Calculations on Pb2ZrTiO6 (Amm2) with MACE-MPA-0 (machine-learned potential) yield a volume per atom of 14.9 Å^3/atom.
With PBE, we obtain for C14 Fe2Nb (-1% biaxial strain parallel to (0001)) a volume per atom of 12.8 Å^3/atom.
Calculations on trigonal zinc germanium nitride (ZnGeN2) (P3m1) with PET-MAD-S 1.6 (machine-learned potential) yield a volume per atom of 11.5 Å^3/atom. Measurements on ZnGeN2 (Pna21) find a volume of 11.40 Å³/atom (diffraction).
Calculations on hexagonal gallium arsenide (GaAs) (P6_3/mmc) with GFN1-xTB (tight binding) yield a volume per atom of 19.8 Å^3/atom. When GaAs (F-43m) is measured, the volume is 22.59 Å³/atom (diffraction).